Calculated properties

In3Ga4As7 [R3m] was studied in DFT (PBEsol), where its average volume per atom equals 25.0 Å3/atom. Within PET-OMat-S (machine-learned potential), Mn2FeNi intermetallic [Pmm2] (under 4 GPa pressure) (remark: without LO-TO splitting) is found to have a highest-frequency Γ mode without LO–TO splitting of 318 cm^-1. Within HSE06 hybrid DFT, YGaSe2 [Pm] is found to have a calculated direct band gap of 1.044 eV and a directionally averaged hole effective mass (harmonic mean) of 0.127 m_e. Within HSE06 hybrid DFT, HfAlC2 (hafnium aluminum carbide) [P4/mmm] (remark: without LO-TO splitting) is found to have a highest-frequency Γ mode without LO–TO splitting of 660 cm^-1. Within vdW-DF, Ba2SrMgO [P4/mmm] is found to have a v_t (polycrystal) of 2.081 km s⁻¹ and a Debye temperature (elastic) of 212.8 K. Cs2La2ZnCdSe6 [Amm2] was studied in DFT-LDA, where its directionally averaged hole effective mass (harmonic mean) equals 0.614 m_e. Within HSE06+D3, SiTe2 (silicon ditelluride) [Ibam] is found to have an average volume per atom of 36.5 Å3/atom. CsHgBrICl [P21/m] was studied in PBEsol+D3, where its electron effective mass m* equals 0.46 m_e. Within vdW-DF-cx, Ti6CN5 [P-3m1] is found to have a calculated bandgap of 0.00 eV. Within DFT (PBEsol), Co3CuAl2 intermetallic [P4mm] ((001) plane strained biaxially by -1.5%) (remark: without LO-TO splitting) is found to have a highest-frequency Γ mode without LO–TO splitting of 352 cm^-1. Within DFT (PBEsol), Zn2TiO4 (zinc orthotitanate) [Fd-3m] is found to have a calculated bandgap of 3.31 eV. Experiment gives it an optical gap of 3.56 eV (cubic inverse spinel, direct Tauc plot, phase assigned within multiphase powder, diffuse reflectance Tauc plot). SrPdAuGe2 (strontium palladium gold germanide) [F222] was studied in PBEsol+DMFT, where its largest long-lived d-shell local moment in the paramagnetic state equals 0.005 Bohr magnetons, its maximum equal-time d-shell moment equals 0.672 Bohr magnetons and its quasiparticle mass renormalisation equals 1.006. MoPtO4 (molybdenum platinum oxide) [I4_1md] was studied in HSE06 hybrid DFT, where its average volume per atom equals 10.9 Å3/atom. Ti2Ag [I4/mmm] (-0.5% uniaxial strain along [001]) was studied in HSE06 hybrid DFT, where its average volume per atom equals 17.1 Å3/atom. ordered In0.5Ga0.5S0.75Te0.25 [Cm] was studied in PBE0, where its calculated bandgap equals 2.20 eV. YSeO3F [P21/m] (-0.75% uniaxial strain along [100]) was studied in G0W0+BSE, where its lowest direct exciton binding energy equals 1.592 eV, its energy of the first bright exciton equals 5.167 eV and its real part of the complex refractive index at 589 nm with excitonic effects equals 1.757. Within HSEsol, CdBePH [P3m1] is found to have a density of states within about 0.2 eV of the Fermi energy of 0.119 states/eV per atom. TaMo2S2Se4 [P3m1] was studied in r²SCAN+rVV10, where its heat of formation equals -0.73 eV/atom. Within rev-vdW-DF2, ZrTi2B2 (zirconium titanium boride) [I4/mmm] (remark: doubtful: it includes the strain energy of another functional's geometry) is found to have a heat of formation of -0.52 eV/atom. Within r2SCAN meta-GGA, VPt2S6 [C2/m] (remark: doubtful: the run may have ended in a false, metastable or unconverged electronic or spin state) is found to have a density of states within about 0.2 eV of the Fermi energy of 0.312 states/eV per atom, a spin polarization near the Fermi level of 67.51 % and a maximum spin magnetic moment on a single atom of 1.149 Bohr magnetons. Ti3Mg5 intermetallic [Pmmm] (fixed Ti3In5 cell) was studied in AM05, where its density of states within about 0.2 eV of the Fermi energy equals 1.095 states/eV per atom, its spin polarization near the Fermi level equals -8.48 % and its maximum spin magnetic moment on a single atom equals 0.429 Bohr magnetons. Sc2RuAg2 [I4/mmm] was studied in HSE06 hybrid DFT, where its density of states within about 0.2 eV of the Fermi energy equals 0.431 states/eV per atom. Within HSE06 hybrid DFT, YTiC (yttrium titanium carbide) [P4/nmm] (fixed YTiO cell) (remark: without LO-TO splitting) is found to have a highest-frequency Γ mode without LO–TO splitting of 796 cm^-1. MgSnPAs [I2_12_12_1] (fixed CdSnPAs cell) was studied in DFT (PBEsol), where its calculated bandgap equals 0.82 eV. Within DFT (PBEsol), InAl2P2As [I-4m2] is found to have a v_t (polycrystal) of 3.233 km s⁻¹ and a Debye temperature (elastic) of 378.3 K. ordered In0.5Ga0.5As0.5P0.5 [P-4m2] (uniaxial strain ∥ [001]: +0.75%) was studied in PET-OMat-S (machine-learned potential), where its average volume per atom equals 25.1 Å3/atom. Within PET-OMat-S (machine-learned potential), Mg2CuInS4 (magnesium copper indium sulfide) [I-42m] is found to have an average volume per atom of 22.4 Å3/atom. Within MS2, ordered ZrRhAs0.5P0.5 [P-4m2] is found to have a calculated direct band gap of 1.502 eV. RbKSe (rubidium potassium selenide) [P4_2/mmc] was studied in HSE06 hybrid DFT, where its calculated direct band gap equals 2.811 eV. Within optPBE-vdW, SiP (silicon phosphide) [R-3m] (under 4.5 GPa pressure) (remark: doubtful: the gap is so narrow that the bands may be crossed or inverted) is found to have a calculated direct band gap of 1.786 eV. In the lab, SiP (Cmc21) at ambient pressure shows a band gap of 1.71 eV. CsRbH4N2 [Pm] was studied in optB86b-vdW, where its calculated direct band gap equals 2.001 eV. Within r2SCAN meta-GGA, FeB (iron monoboride) [Cmcm] ((001) plane strained biaxially by -1.2%) is found to have a calculated bandgap of 0.00 eV. In the lab, unstrained FeB (Pnma) shows a band gap of 0 eV (a metal, no gap).